With BLYP, we obtain for orthorhombic O3 Sc1 Tb1 (No. 62) an average volume per atom of 12.9 Å^3/atom. As measured, it has a volume of 12.39 Å³/atom (diffraction).
Calculations on KI (Fm-3m) with DFT (r2SCAN) yield a longitudinal sound velocity of 2.62 km s⁻¹, a transverse sound velocity of 1.47 km s⁻¹ and a ΘD of 132 K. When it is measured, the longitudinal speed of sound is 2.54 km/s (rock salt, single crystal, 298 K, Hill average of single-crystal constants, ultrasonic pulse), the transverse speed of sound is 1.371 km/s (NaCl structure, polycrystal, derived from elastic constants and density, VRH average) and the Debye temperature is 132 K (limit as T approaches 0 K).
With RPBE, we obtain for beta-Ga2Se3 an average volume per atom of 27.9 Å^3/atom. In experiments on Ga2Se3 (Cc), the volume is 24.56 Å³/atom (diffraction).
Calculations on cubic PrH2 with DFT (PBE) yield a heat of formation of -0.61 eV per atom. Experiment gives PrH2 (Fm-3m) a formation enthalpy of -200 kJ/mol (single crystal, 298 K).